Simulation summary

- monoclinic GeIrS in P2₁/c: HSE06 theoretical direct gap Eg^dir 1.56 eV
- hexagonal KLuO₂ in P6₃/mmc: PBE theoretical direct gap Eg^dir 3.55 eV
- tetragonal KNa₄Cl₅ in I4/mmm: HSE06 theoretical direct gap Eg^dir 6.41 eV
- cubic CsInCl₃ in Fm3̄m: HSE06 theoretical direct gap Eg^dir 2.67 eV [experiment: CsInCl3 (charge-ordered distorted double perovskite, I4/m): optical gap 2.9 eV (300 K, optical absorbance in diamond anvil cell)]